With PBE+D3(BJ), we obtain for In3Cu5O4 (space group Cm) (at 2.5 GPa) (remark: doubtful) an average DOS within approximately ±0.4 eV of the Fermi level of 0.197 states/eV per atom. Calculations on germanium with LAK (remark: without LO-TO splitting) yield a highest optical phonon frequency at Γ of 290 cm^-1. Measurements on Ge (Fd-3m) find a highest zone-centre phonon of 300 cm⁻¹ (at room temperature, by Raman spectroscopy, on intrinsic Ge). Calculations on AlGa₂InN₃P (space group Pm) (-3% equibiaxial strain in (001)) with RPBE yield a mean atomic volume of 14.4 Å3/atom. Calculations on a 2D sheet of GaIn₃Se₂Te₂ (uniaxially strained in-plane by -2%, normal to a shortest lattice vector) with LDA (remark: doubtful) yield an electron affinity χ of 4.53 eV. With MACE-MPA-0 (machine-learned potential), we obtain for HgK (space group P1̄) (biaxially strained by +3% in the (001) plane, cell otherwise fixed) a strain-induced change in total energy of 3.906 meV/atom and a mean biaxial stress (tension positive) of 0.480 GPa. With LDA (VWN), we obtain for FeMnNi₂ (space group Pmmm) (-1% equibiaxial strain in (001)) an average DOS within approximately ±0.4 eV of the Fermi level of 1.076 states/eV per atom and a maximum local spin moment of 2.560 Bohr magnetons. With PET-OMat-S (machine-learned potential), we obtain for hafnium titanate (space group Pc) (biaxially strained by -2.4% in the (001) plane, cell otherwise fixed) a lowest optical phonon frequency at Γ (imaginary shown as negative) of 125.6 cm^-1. Calculations on a 2D sheet of S₆Sn₂Ti (ε_biax = +2.25% in plane) with PBEsol yield a directionally averaged hole effective mass (harmonic mean) of 0.349 m_0. With PET-OMat-S+D3(BJ) (machine-learned potential), we obtain for GaNbO4 (space group Cmmm) (+1.5% biaxial strain in the (001) plane) a strain-induced change in total energy of 5.298 meV/atom and a mean biaxial stress (tension positive) of 4.866 GPa. With PBE, we obtain for CHfNNb (space group R3m) an average DOS within approximately ±0.2 eV of the Fermi level of 0.338 states/eV per atom and an average Fermi velocity of 6.608 10⁵ m/s. With LDA, we obtain for Ag₃Al₂Cu₃ (space group Pm) a crystallographic density Dx of 8.608 g cm⁻³, a mean nearest-neighbor separation of 2.572 Å, an a-axis lattice constant of 4.791 Å, a cell length b of 4.306 Å, a c-axis length of 5.318 Å and a β (conventional cell) of 92.55 degrees. With PBE+D3(BJ), we obtain for O₄SeTeY₄ (space group C2/m) a directionally averaged hole effective mass (harmonic mean) of 0.427 m_0. With WC, we obtain for ScGa2AlO6 (space group R3) a theoretical energy gap of 3.68 eV. With LDA, we obtain for Ba₂ClF₂I (space group P4mm) a mean atomic volume of 24.5 Å3/atom. Calculations on Fe4N (space group P-43m) with LDA yield an average DOS within approximately ±0.2 eV of the Fermi level of 1.443 states/eV per atom, a spin polarization around the Fermi energy of -39.80 % and a maximum local spin moment of 1.646 Bohr magnetons. When Fe4N (Pm-3m) is measured, the ordered moment is 2 μB (for Fe, face-centre site). With PET-OMAD-S (machine-learned potential), we obtain for HgC2Se2 (space group Pc) (remark: without LO-TO splitting) a highest optical phonon frequency at Γ of 1505 cm^-1.